Computed values

| Compound | Symmetry | Functional | Volume [Å³/atom] | measured |
|---|---|---|---|---|
| La24LuGa7O48 | Cm, #8 | r2SCANh | 15.8 | - |
| LiCuZrTe3 | Pnma, #62 | r2SCAN meta-GGA | 26.9 | - |
| Ag2MgSiSe4 | I-42m, #121 | r2SCAN meta-GGA | 25.2 | - |
| CaZn7Sn8As16 | I-4, #82 | r2SCAN meta-GGA | 26.1 | - |
| BaAgIn3 | I4mm, #107 | r2SCAN meta-GGA | 28.3 | - |
| CaMg11Zn12Se24 | Pm | HSEsol | 24.4 | - |
| Lu2ReIr3 | P63/mmc, #194 | r2SCAN meta-GGA | 17.4 | - |
| K2Ge2Si2O7 | P-3m1 | r2SCAN meta-GGA | 14.8 | - |
| ScTaO4 (scandium tantalate) | Pbcn, #60 | r2SCAN meta-GGA | 11.5 | - |
| LiIr | P-6m2 | r2SCAN meta-GGA | 13.2 | volume = 13.36 Å³/atom (diffraction) |
| Ca2AgO2Br2 | I4/mmm, #139 | r2SCAN+rVV10 | 19.1 | - |
| M-type hexaferrite BaFe12O19 | - | r2SCAN+U | 11.0 | volume = 10.75 Å³/atom (diffraction) |
| Ir2Hg2B | Cmcm, #63 | r2SCAN meta-GGA | 15.2 | - |
| TiCo7 | Fm-3m, #225 | r2SCAN meta-GGA | 11.3 | - |
| Zr5Sb3N | P63/mcm, #193 | r2SCAN meta-GGA | 19.7 | - |
| Rb2AgVTe4 | Fddd, #70 | r2SCAN meta-GGA | 37.4 | - |
| Hf3Cu2Ge3 | Cmcm | r2SCAN meta-GGA | 16.3 | - |
| Ag2MgGeTe4 | I-42m, #121 | r2SCAN+rVV10 | 31.5 | - |
| NiIn8As7S32 | C2 | r2SCAN+rVV10 | 24.9 | - |
| HfN | P63/mmc | r2SCAN meta-GGA | 11.6 | HfN (Fm-3m): volume = 11.53 Å³/atom (diffraction) |
| RhPd23Sb12Te12 | R3 | r2SCAN meta-GGA | 21.2 | - |
| NaScSi2O6 | C2/c, #15 | r2SCAN meta-GGA | 11.4 | volume = 11.38 Å³/atom (diffraction) |
| tetradymite (Bi14Te13S8) | - | r2SCAN+D4 | 32.1 | - |
| KSrTa2O6 | P4/mmm, #123 | r2SCAN+rVV10 | 12.8 | - |
| TaFeB | Pnma, #62 | r2SCAN meta-GGA | 11.1 | - |
| ZrCu5Al7 | Imm2, #44 | r2SCAN meta-GGA | 14.1 | - |
| Rb3(CO3)2 | Pnnm, #58 | r2SCAN meta-GGA | 19.4 | - |
| α-RhBi2 | - | r2SCAN+rVV10 | 24.4 | volume = 24.14 Å³/atom (diffraction) |
| Al16Ti7RuO40 | Fmm2, #42 | r2SCAN meta-GGA | 10.2 | - |
| Ga2SnTe4 | I-4, #82 | r2SCAN+rVV10 | 32.4 | - |
| Nb6Sn5 | Immm | r2SCAN meta-GGA | 20.1 | - |
| orthorhombic SrTcO3 | - | r2SCAN meta-GGA | 12.4 | - |